Computed values

We ran GGA-PBE on Y₂ScInN₄ (I4̄m2) and found that its volume is 14 Å3/atom.
We ran GGA-PBEsol on face-centered cubic Ru and found that its volume is 13 Å3/atom. Experiment gives Ru (P63/mmc) a volume of 13.57 Å³/atom (diffraction).
We ran r²SCAN on CsK₃F₄ (Pm3̄m) and found that its volume is 21 Å3/atom.
We ran GGA-PBEsol on TaNb₃O₁₀ (Pm) and found that its volume is 14 Å3/atom.
When HfSnO₄ (P2₁/m) is calculated with DFT-LDA, the volume is 11 Å3/atom.
We ran MACE-MPA-0+D3(BJ) (machine-learned potential) on SnPtS₄ (P2/m) and found that its volume is 20 Å3/atom.
We ran rev-vdW-DF2 on SnGeSb₄Te₂S₆ (Cm) and found that its volume is 26 Å3/atom.
We ran GGA-PBE on Cu3SbSe4 (I-42m) and found that its volume is 23 Å3/atom. Experimentally, it has a volume of 22.59 Å³/atom (diffraction).
We ran r²SCAN on Ga₂SbP (P4̄m2) and found that its volume is 24 Å3/atom.
When ZnGeO3 (C2/m) is calculated with rigid-ion Morse (force field), the volume is 11 Å3/atom.
When Li2CuO2 (Immm) is calculated with SevenNet-l3i5 (machine-learned potential), the volume is 10 Å3/atom. In the lab, Li2CuO2 (Immm) shows a volume of 9.62 Å³/atom (diffraction).
When InGa₂P₃ (Cmc2₁) is calculated with PET-OMAD-S (machine-learned potential), the volume is 22 Å3/atom.